Simulation summary

| Compound | Space group | Method | Result | observed |
|---|---|---|---|---|
| chalcopyrite CdGeAs2 | I-42d | optB88-vdW | bulk modulus B 54 GPa | bulk modulus = 69.9 GPa (from the measured elastic constants of Hailing et al. 1982) |
| TiBr2 | P-3m1 | MS2 | calculated smallest valence-to-conduction band separation at the same k-point 1.48 eV | - |
| scheelite HfGeO4 | - | revPBE+D3 | volume per atom 10 Å³ per atom | volume = 10.34 Å³/atom (diffraction) |
| gupeiite (Fe3Si) | - | HSE06+D3 | ΔHf -0.2 eV atom⁻¹ | formation enthalpy = -93.8 kJ/mol (298 K) |
| orthorhombic Ag2SO4 | - | PBE+D3 | volume per atom 14 Å³ per atom | volume = 13.40 Å³/atom (diffraction) |
| C15 SmRh2 | - | revPBE | lattice parameter along the a axis 7.653 Å | a = 7.492 Å (MgCu2 type, Rh-rich) |
| Nb5Ga3 | I4/mcm | LAK | ΔHf -0.4 eV atom⁻¹ | formation enthalpy = -212 kJ/mol (powder, high-temperature direct synthesis calorimetry) |
| BiTeCl | P63mc | r²SCANh | lattice parameter along the a axis 4.281 Å; lattice parameter c 13.080 Å | a = 4.245, c = 12.399 Å (hexagonal layered low-pressure phase, single crystal, single-crystal XRD) |